Calculated properties

B2 YAu(110) surface by r²SCAN => WF 3.3 eV
eta-Zr₄Pd₂O by PBEsol => volumetric mass density 8.31 g/cc, signed distance to the hull of all other phases (positive above) 4 meV per atom, Fermi-level density of states 1.10 per eV per atom
Al₃₂Ge₁₅SiS₁₆ (space group No. 81) by r2SCANh => calculated band-gap energy 1.9 eV
Mo5B3 (space group I4/mcm), (102) surface by r²SCAN => specific surface energy 3.1 J/m^2
La₂FeO₅(102̄) surface (space group No. 14) by the study of adsorption in HSE06+D4 (starting from r2SCAN's structures) => HSE06-D4 adsorption energy of OH 1.60 eV
Lu₂ZrO₅ (space group No. 62) by HSE06 => calculated band-gap energy 4.7 eV
orthorhombic Sr2Si (space group Pnma) by HSE06 => mean atomic volume 33 Å3/atom; vs measured: volume 33.35 Å³/atom (diffraction)
Mg₇Si₈O₂₂(O₂) (space group No. 12), (010) face by r²SCAN (remark: perhaps lowered by a distortion) => specific surface energy 1.1 J/m^2